MgCdHg₂Te₄ (No. 25), uniaxial strain ∥ [001]: -1.5% | r²SCAN | cell volume per atom 34.9 Å3/atom
Ca₂MnNiO₆ (No. 123) | GGA-PBEsol | cell volume per atom 10.2 Å3/atom
Mo2S3Te (Pmn21) | PET-MAD-S 1.6 (machine-learned potential) (remark: doubtful: it includes the strain energy of another functional's geometry) | E_f -0.81 eV atom⁻¹
SnSi₂O₆ (No. 5), -1.6% equibiaxial strain in (001) | GGA-PBE (remark: doubtful) | hole effective mass m_h* harmonically averaged over directions 3.272 m_e
CdS (No. 186) | HSE06@PBE | calculated lowest direct bandgap 2.058 eV [measured: CdS (sphalerite, F-43m): band gap 2.42 eV (298 K)]
cubic NaTaO₃ | r²SCAN | cell volume per atom 12.3 Å3/atom [measured: volume 12.15 Å³/atom (diffraction)]
Ag₄SeTe (No. 7), 0.5 GPa | HSE06@PBE | calculated lowest direct bandgap 0.509 eV
EuRu₂GaAs (No. 107), -0.75% equibiaxial strain in (001) | GGA-PBE | calculated band gap 0.00 eV